We ran GGA-PBE on AlPtNb6 (Pm-3) (remark: doubtful: it includes the strain energy of another functional's geometry) and found that its E_form is -0.30 eV atom⁻¹.
Experiment gives CuGaO2 (R-3m) a volume of 11.32 Å³/atom (diffraction). We ran PET-OMat-S (machine-learned potential) on 2H-copper gallium oxide and found that its cell volume per atom is 11.4 Å3/atom.
When ZrHgN2 (R-3m) is calculated with GGA-PBE (remark: doubtful: the gap is so narrow that the bands may be inverted), the electron effective mass is 0.14 m₀.
When TaNb2WO8 (P-1) (-3% uniaxial strain along [010], other dimensions held) is calculated with vdW-DF2, the calculated E_gap is 0.00 eV.
When germanium selenide (Fm-3m) (constrained to the SnSe lattice) is calculated with GGA-PBEsol, the modulus of rigidity (Hill average) is 30.03 GPa, the Hill-averaged Young's modulus is 64.99 GPa, the elastic stiffness constant C11 is 72.47 GPa, the elastic stiffness constant C12 is 2.65 GPa and the elastic stiffness constant C44 is 27.16 GPa.
We ran PET-OMat-S (machine-learned potential) on Sc7InN8 (P2/m) and found that its cell volume per atom is 11.7 Å3/atom.
When PbGe2Si5 (R3m) is calculated with SevenNet-0 (machine-learned potential), the lowest zone-center optical phonon frequency (negative if imaginary) is 30.35 cm-1.
We ran PET-OMat-S+D3(BJ) (machine-learned potential) on AlGa2In3As6 (P3m1) and found that its elastic stiffness constant C44 is 24.64 GPa, its VRH Poisson's ratio is 0.292, its estimated Vickers hardness (empirical correlation) is 4.406 GPa, its polycrystalline longitudinal elastic wave velocity vl is 4.385 km/s, its speed of sound (shear waves, polycrystal) is 2.375 km/s and its Debye temperature ΘD from the average sound velocity is 267.4 K.
We ran SevenNet-l3i5 (machine-learned potential) on MnGeO4 (Cmmm) (remark: not the ground state) and found that its compression modulus is 229 GPa.
We ran GGA-PBEsol on Zn2Cd3S3Se2 (Cm) (under uniaxial strain of +2.25% in the [001] direction) and found that its directionally averaged hole effective mass (harmonic mean) is 0.246 m₀, its strain-induced change in total energy is 2.861 meV atom⁻¹ and its longitudinal stress in uniaxial tension (+) or compression (−) is 1.868 GPa.
When GaReCo2 (Fm-3m) is calculated with GGA-PBEsol, the average vF is 1.726 10⁵ m/s, the spin polarisation near the Fermi level is -3.59 %, the elastic stiffness constant C11 is 243.8 GPa, the elastic stiffness constant C12 is 241.4 GPa, the elastic stiffness constant C44 is 135.9 GPa and the largest local magnetic moment (spin contribution) is 1.296 μB.
When Hf2CN (C2/m) is calculated with GGA-PBE, the near-Fermi-level density of states (DOS, window half-width ≈ 0.4 eV) is 0.205 states/eV per atom.